First-principles data

Compound & Space group & Case & Functional & Remark & Result & experiment \\
\hline
FeLiMo$_{3}$O$_{8}$Zn & R3m & - & r²SCAN & - & net spin moment 0.00 μB per atom & - \\
Cs$_{2}$HfO$_{3}$(1 0 0) surface & Cmcm & - & r²SCAN & - & γ$_{surf}$ 0.34 J m⁻² & - \\
BeCa$_{8}$Mn$_{15}$P$_{16}$ & P3m1 & - & r²SCAN & - & net spin moment 0.00 μB per atom & - \\
GeSSe$_{3}$Sr$_{3}$ & R3m & - & r2SCAN+rVV10 & - & modulus of rigidity 23 GPa; modulus of elasticity in tension 59 GPa & - \\
CScZr & R3 & - & r²SCAN & - & average volume per atom 17.4 Å³/atom & - \\
Hf$_{2}$PtRe & Fm-3m & O$_\text{i}$ & r²SCAN & - & O binding energy (one added atom) 2.38 eV; effective volume of one added oxygen atom 5.9 Å³; ΔM$_{tot}$ of the cell on adding one O atom 0.00 μ_B & - \\
half-Heusler RuTeZr & - & - & HSE & - & calculated minimum direct energy gap 1.82 eV & - \\
KV2Mo2O8(AsO4) & P212121 & (010) surface & r2SCAN+rVV10 & - & γ$_{surf}$ 0.42 J m⁻² & - \\
niobium oxytriiodide (NbOI$_{3}$) & C2 & (2 0 1) surface & r2SCAN+rVV10 & - & γ$_{surf}$ 0.18 J m⁻² & - \\
NaNb$_{4}$SeTa$_{12}$TeW$_{5}$ & P4mm & - & r²SCAN & - & modulus of rigidity 49 GPa; modulus of elasticity in tension 132 GPa & - \\
NiHf15O32 & P1 & - & G₀W₀@r2SCAN, before the exciton & - & calculated fundamental gap from G0W0 without electron–hole interaction 2.74 eV & - \\
V2CSb & R-3m & - & r²SCAN & - & average volume per atom 13.8 Å³/atom & - \\
BCa$_{8}$Mo$_{7}$O$_{31}$ & P1 & - & r2SCAN+U & - & average volume per atom 13.1 Å³/atom & - \\
Br$_{2}$Cl$_{4}$GaI$_{3}$Sn$_{3}$ & P-3 & - & HSE06+D3 & - & ΔE$_{f}$ -0.85 eV atom⁻¹ & - \\
Ga$_{3}$MnRh$_{4}$(1 1 0) surface & Fd-3m & slab: large & learned potential, on a structure that it relaxed and DFT didn't & - & machine-learning force field (MLFF) adsorption energy ΔE$_{ads}$ of O at a geometry relaxed only with the MLFF 0.40 eV & - \\
Ti9Ga4B12 & P-6m2 & (0001) surface & r²SCAN & - & E$_{vac}$ − E$_{F}$ 4.39 eV & - \\
AgAl$_{2}$LiO$_{8}$Zn$_{4}$(1 1 -1) surface & Pc & - & r²SCAN & - & γ$_{surf}$ 0.91 J m⁻² & - \\
Co$_{15}$Si$_{8}$Ti$_{8}$ & F-43m & - & r²SCAN & - & modulus of rigidity 113 GPa; modulus of elasticity in tension 287 GPa & - \\
Cs2MnSe2 & P42/m & - & r2SCAN+rVV10 & - & calculated band gap 2.05 eV & - \\
Al$_{7}$NbO$_{48}$Ta$_{16}$ & Cm & - & r²SCAN & - & average volume per atom 10.8 Å³/atom & - \\
chalcopyrite copper indium diselenide & - & - & r2SCAN+rVV10 & - & average volume per atom 24.2 Å³/atom & volume = 24.24 Å³/atom (diffraction) \\
AsCdPSn & I2$_{1}$2$_{1}$2$_{1}$ & H$_\text{i}$ & r2SCAN+rVV10 & may include the filling of a band & H binding energy (one added atom) -1.21 eV & - \\
O$_{8}$Pr$_{7}$Te$_{2}$ & P-4m2 & - & r2SCAN+D4 & - & crystal density 6.34 g/cm3; E$_{hull}$ (compound itself excluded from the hull) 66 meV/atom; density of states at the Fermi level 0.07 per eV per atom & - \\
L12 HfPt3 & Pm-3m & - & r²SCAN & - & average volume per atom 16.0 Å³/atom & HfPt3 (P63/mmc): volume = 15.83 Å³/atom (diffraction) \\